* BaIr2In6Ga3 in P6/mmm: r2SCAN atomic volume 22.4 Å³ per atom
* tetragonal B2CrSiW4 in I4/mcm, #140: PBEsol atomic volume 11.9 Å³ per atom
* trigonal GaHKSb in P3m1, #156: HSE06 atomic volume 25.0 Å³ per atom
* orthorhombic polyethylene (CH2): r2SCAN atomic volume 7.7 Å³ per atom
* rhombohedral Cl3GeRb in R3c, #161: r2SCAN atomic volume 31.3 Å³ per atom [expt.: Cl3GeRb (P21/m): volume 30.86 Å³/atom (diffraction)]
* tetragonal MgOsSc2 in P4/mmm, #123: r2SCAN atomic volume 20.3 Å³ per atom
* Ni3Pt3SnTe2 in I4mm: r2SCAN atomic volume 17.3 Å³ per atom
* Cs3GaWO6 in P1: r2SCAN atomic volume 24.3 Å³ per atom
* B2 CuPd: r2SCAN atomic volume 13.2 Å³ per atom [expt.: volume 13.34 Å³/atom (diffraction)]
* cubic GeLi2Pd in F-43m, #216: PBEsol atomic volume 13.4 Å³ per atom
* SrZn2P2 in P-3m1: r2SCAN atomic volume 20.5 Å³ per atom
* tetragonal Bi2Pd in I4/mcm, #140: r²SCAN+rVV10 atomic volume 24.1 Å³ per atom [expt.: Bi2Pd (I4/mmm): volume 24.46 Å³/atom (diffraction)]